Calculations on tetragonal barium molybdate (under uniaxial strain of +3% in the [100] direction, other dimensions fixed) with vdW-DF2 yield a theoretical band gap of 4.02 eV. In experiments on unstrained BaMoO4 (I41/a), the band gap is 4.43 eV (Urbach fit of absorption edge).
With HSE06+D3(BJ), we obtain for ZrV3S5Te3 in P3m1, no. 156 (at the lattice parameters of ZrMo3S5Te3) a theoretical band gap of 0.00 eV.
Calculations on MnTiZr6 in P-6m2, no. 187 with DFT (PBEsol) yield a theoretical band gap of 0.00 eV.
With PBEsol+DMFT, we obtain for Hf3TiSe7Te in P3m1, no. 156 (at the lattice parameters of Hf3ZrSe7Te) a theoretical band gap of 0.00 eV.
With HSE12, we obtain for Zr2AuIn3 in R-3m (on the lattice of Zr2AuAl3) a theoretical band gap of 0.00 eV.
Calculations on FeWO4Cl in Pmmn, no. 59 (AFM ↑↓↑↓) with DFT-LDA yield a theoretical band gap of 0.71 eV.
With TASK, we obtain for CuScGaTe4 in P222, no. 16 a theoretical band gap of 0.00 eV.
Calculations on Pb2CdBr6 in P-31m, no. 162 with rev-vdW-DF2 yield a theoretical band gap of 2.70 eV.
With WC, we obtain for VNi5Cu2 in I4/mmm, no. 139 a theoretical band gap of 0.00 eV.
With HISS, we obtain for Nb2CrFe3 in P63/mmc, no. 194 (+1.2% [0001] uniaxial strain) a theoretical band gap of 0.00 eV.
Calculations on AgScSe2 in P3m1 with MVS yield a theoretical band gap of 1.69 eV.
With r2SCAN0, we obtain for RbAlS2 in Immm, no. 71 a theoretical band gap of 5.03 eV.
Calculations on C16H12N8Se2 in P-1, no. 2 (3 GPa) with SCAN0 yield a theoretical band gap of 3.60 eV.
Calculations on WMoP2Sb2 in Cm, no. 8 ((001) biaxial strain, ε∥ = +2.4%, ε⊥ = 0) with r2SCAN meta-GGA yield a theoretical band gap of 0.00 eV.
With DD-RSH-CAM, we obtain for nickel orthosilicate (Ni2SiO4) in Fd-3m, no. 227 (+3% (001) biaxial strain) a theoretical band gap of 5.72 eV.
With HSE06 hybrid DFT, we obtain for LaPtAu2 in C2/c (at 3 GPa) a theoretical band gap of 0.00 eV.
With HSE06 hybrid DFT, we obtain for AgF2H in R-3m, no. 166 (-1% (0001) biaxial strain) a theoretical band gap of 3.51 eV.
Calculations on InGaB2As4 in P1, no. 1 (-0.75% (001) biaxial strain) with GW (G₀W₀@HSE06) yield a theoretical band gap of 0.91 eV.
Calculations on NaLi2AcP2 in P-3m1, no. 164 (under uniaxial strain of +1.6% in the [0001] direction, other dimensions fixed) with HSE12 yield a theoretical band gap of 1.68 eV.
With HSE06 hybrid DFT, we obtain for Hf2Nb3MoN6 in Amm2 (-3% biaxial strain in the (001) plane) a theoretical band gap of 0.00 eV.
With HSE06 hybrid DFT, we obtain for Ta4FeCu3 in P4/mmm a theoretical band gap of 0.00 eV.
With r2SCAN meta-GGA, we obtain for ordered Zr0.5Ti0.5O2 in P21, no. 4 (under +2.25% shear between [010] and [001]) a theoretical band gap of 3.07 eV. In experiments on unstrained Zr0.5Ti0.5O2 (alloy, Pbcn), the band gap is 3.65 eV (diffuse reflectance at room temperature).
With MVS, we obtain for Pb2CdS3 in I4/mmm, no. 139 a theoretical band gap of 0.66 eV.
With rVV10, we obtain for C3H3IN2O3 in P21/m a theoretical band gap of 2.59 eV.